Task: estimate the MS-PBEl result for In7Pb2 [P-31m, trigonal] (remark: doubtful).
Answer: density of states within about 0.2 eV of the Fermi energy 0.459 states/eV per atom

Task: estimate the SOGGA result for ZrNiSi [P6_3mc, hexagonal].
Answer: density of states within about 0.2 eV of the Fermi energy 0.266 states/eV per atom

Q: What does rMGGAC give for Co3N [P6322] (+1.5% uniaxial strain along [0001], other dimensions held)?
A: The density of states within about 0.2 eV of the Fermi energy is 0.656 states/eV per atom, the spin polarization P close to the Fermi level is -2.72 % and the maximum atom-resolved spin moment is 1.628 μB.

Q: What does DFT-HSE06 give for Cu2Sb-type MnAlGe [P4/nmm]?
A: The density of states within about 0.2 eV of the Fermi energy is 0.261 states/eV per atom, the spin polarization P close to the Fermi level is -12.40 % and the maximum atom-resolved spin moment is 3.846 μB.
When it is measured, the ordered moment is 1.4 μB (powder, for Mn, neutron diffraction).

Task: estimate the DFT-HSE06 result for Sr2Zn2Al [Immm, orthorhombic].
Answer: density of states within about 0.2 eV of the Fermi energy 0.527 states/eV per atom

Task: estimate the HSEsol result for Sc2AgZn [P4/mmm, tetragonal].
Answer: density of states within about 0.2 eV of the Fermi energy 0.564 states/eV per atom and mean Fermi speed 4.329 10⁵ m/s

Q: What does DFT-HSE06 give for Sc2HfGaC [P4/mmm, tetragonal]?
A: The density of states within about 0.2 eV of the Fermi energy is 0.305 states/eV per atom.

Task: estimate the DFT-HSE06 result for Ti4TaCo3 [P4/mmm, tetragonal] (+1.6% uniaxial deformation along [110]).
Answer: density of states within about 0.2 eV of the Fermi energy 0.640 states/eV per atom, elastic strain energy 2.157 meV/atom and uniaxial stress σ (positive in tension) 3.195 GPa

Task: estimate the OFR2 result for Ti2N (dititanium nitride) [Pnnm, orthorhombic] (with the lattice vectors of Hf2N).
Answer: density of states within about 0.2 eV of the Fermi energy 0.603 states/eV per atom

Q: What does DFT-HSE06 give for TaNb3Au2 [Amm2, orthorhombic]?
A: The density of states within about 0.2 eV of the Fermi energy is 0.478 states/eV per atom.

Task: estimate the WC result for Mg6IrPd2 [P-3m1, trigonal].
Answer: density of states within about 0.2 eV of the Fermi energy 0.367 states/eV per atom

Task: estimate the MS-PBEl result for Mn2P (dimanganese phosphide) [I4/mcm, tetragonal] (applied [001]–[110] shear of +3.6%).
Answer: density of states within about 0.2 eV of the Fermi energy 1.001 states/eV per atom, elastic strain energy 6.509 meV/atom and τ_shear 5.257 GPa